First-principles data

Q: What does r2SCAN give for LiRhPdSb in P4/nmm?
A: The root-mean-square band velocity at E_F is 8.18 10⁵ m/s and the anisotropy ratio of the plasma frequency (max/min) is 1.47.

Task: estimate the G0W0@r2SCAN result for MgTa7O12 (magnesium tantalum oxide) in R3, rhombohedral (start: r²SCAN).
Answer: G0W0 quasiparticle weight at the Fermi level (r2SCAN starting point) 0.62, G0W0 band narrowing at the Fermi level (r2SCAN starting point) -10 % and occupied bandwidth from G₀W₀ on top of r²SCAN 1.37 eV

Task: estimate the r2SCAN result for Li2NiIr2Zn intermetallic in Amm2, orthorhombic.
Answer: shear modulus G 57 GPa and modulus of elasticity in tension 152 GPa

Task: estimate the r2SCANh result for Sn5ZnIr4TaSc4Li5 in I-4, tetragonal.
Answer: calculated band gap 1.25 eV

Q: What does HSE06 give for HgNO2 (mercury(I) nitrite) in P2_1/c, monoclinic?
A: The calculated band gap is 3.27 eV.

Measurements on Ni3TeO6 (R3) find a band gap of 2.6 eV (single crystal, optical transmittance).
Task: estimate the r2SCAN+DMFT at 600 K with no U on the anions result for Ni3TeO6 in R3 (double counting: following, bands: r2scan, kelvin: 600, wavelength: 633).
Answer: band gap in the paramagnetic state (DMFT optics) 1.7 eV, DMFT reflectance at 633 nm 13 %, DMFT-calculated linear absorption coefficient for 633 nm light 0.2 per μm, E(α = 5 μm⁻¹) in DMFT (insulator) 3.0 eV and fraction of incident solar energy absorbed by the 200 nm insulating layer in DMFT 11 %

Q: What does r2SCAN give for La2Y intermetallic in I4/mmm, tetragonal (spin-orbit: if heavy)?
A: The r2SCAN logarithmically averaged phonon energy ħω_log, with the spin-orbit coupling correction if any is 5.4 meV, the clean-limit London penetration depth (r2SCAN, with any spin-orbit correction) is 97 nm, the ξ_0 (clean limit, r2SCAN + any SOC correction) is 7 nm, the relative width of the superconducting gap distribution on the Fermi surface in r2SCAN, with any spin-orbit coupling correction is 36 % and the r2SCAN λ⟨ω²⟩ with spin-orbit correction where applied is 104 meV².

Q: What does HSE06 give for Ti3Mg2Bi4PbO15 in R3c, rhombohedral?
A: The mean atomic volume is 12.6 Å^3/atom.

Task: estimate the PBEsol result for BeZn3B6O13 in R3m, rhombohedral.
Answer: shear modulus G 101 GPa and modulus of elasticity in tension 255 GPa

Q: What does r2SCAN give for WO5Se in P2_1/m, monoclinic?
A: The ion-clamped dielectric constant is 4.27.

Task: estimate the derived from first-order quasi-harmonic phonons in HSE06 (with r2SCAN's k-mesh correction) result for rutile hafnium(IV) oxide in P4_2/mnm, tetragonal.
Answer: mean linear CTE (300–1000 K) mismatch with 5 × 10⁻⁶/K (HSE06) 1.1 ppm/K

Task: estimate the r2SCAN result for Na4C4As in R-3m, rhombohedral.
Answer: crystallographic density D_x 2.08 g/cm3, decomposition energy (negative if stable) 59 meV atom⁻¹, cohesive energy E_c 4.37 eV per atom and electronic DOS g(E_F) 0.23 per eV per atom

Task: estimate the r2SCAN result for Ti4ScC4O in P4/nmm, tetragonal.
Answer: incompressibility 229 GPa

Q: What does r2SCAN give for CaInO2 (calcium indium oxide) in R-3m, rhombohedral?
A: The photon-energy span of the optically clear window above the lowest-lying plasmon mode is 2.75 eV, the spectral width of the hyperbolic region is 1.10 eV, the C*_ab is 8, the lightness L* is 41, the a* is -2 and the colour coordinate b* is -7.

Task: estimate the r2SCAN result for a (01-12) slab of TaNb2Mo3 intermetallic in P-3m1, trigonal.
Answer: work function 4.54 eV

Task: estimate the PBEsol result for Rb3P6N11 in P4132.
Answer: crystallographic density D_x 3.39 g/cm3 and decomposition energy (negative if stable) -99 meV atom⁻¹